First-principles data

crystal & space group & system & method & computed band-gap energy [eV] & lab value \\
\hline
Sc$_2$ZrAl$_5$ & I4/mmm & - & mBEEF & 0.00 & - \\
NbMoSi & Pnma & (001) surface, 12.0 Å film & HSE12s & 0.00 & - \\
ScAgZn$_2$ & F-43m & - & HSE03 & 0.00 & - \\
Ba$_2$Pt & - & (11-20)-oriented slab, about 9 Å thick, with Cu for the outermost Pt & HSE06 & 0.00 & - \\
LaNiGeN & P4/nmm & (100) face, 3.8 Å film & optB88-vdW & 0.00 & - \\
CaO$_2$ & C2/c & (010) face, 5.3 Å film & PBEsol & 1.75 & - \\
Ag$_3$LaGa$_2$O$_6$ & C2/m & - & HSE06 & 2.25 & - \\
GdAu2In & Fm-3m & (110) surface, 9.8 Å film & PBEsol & 0.00 & - \\
TaW$_5$Mo$_6$ & Immm & (001) face, 13.4 Å film & PBEsol & 0.00 & - \\
Ba$_3$In$_2$O$_5$Te & P4/mmm & - & HSE06 & 0.68 & - \\
cubic BP & - & - & GW (G₀W₀@PBE) & 1.94 & band gap 2.0 eV (zinc blende) \\
RbMgMnCl$_6$ & C2 & - & PBEsol+DMFT & 1.05 & - \\
TiTa$_2$Nb$_2$ & C2/m & (100) face, 20.0 Å film & LDA & 0.00 & - \\
MgHgGe$_2$As$_4$ & C2 & - & HSE06 & 0.69 & - \\
ZrMnPt$_2$ & I4/mmm & - & LDA & 0.00 & - \\
LaCoGe3 & I4mm & - & PBEsol+DMFT & 0.00 & band gap 0 eV (a metal, no gap) \\
LaYIrGa & - & (010)-oriented slab, about 10 Å thick (on the ordered crystal's own axes), with Al for the outermost Ga & HISS+SOC & 0.00 & - \\
LiCuAlGaSe4 & I-4 & - & HSE06 & 2.03 & - \\
V$_8$Ir & I4/mmm & - & HSE06 & 0.00 & - \\
AgAlSe2 & P42/m & (101) surface, 12.9 Å film & HSEsol & 3.40 & bulk AgAlSe2 (I-42d): band gap 2.7 eV (powder, diffuse reflectance) \\
Sc$_5$ZrRu$_6$ & Immm & (001) face, 13.5 Å film & HISS & 0.00 & - \\
Zr3Ni4Bi2Sb2 & I-42m & - & HSE06 & 0.63 & - \\
Y2CoNi3Si4 & P-4m2 & - & PBEsol+DMFT & 0.00 & - \\
RbNaPb2Sb2 & Cm & - & HSE06 & 0.40 & - \\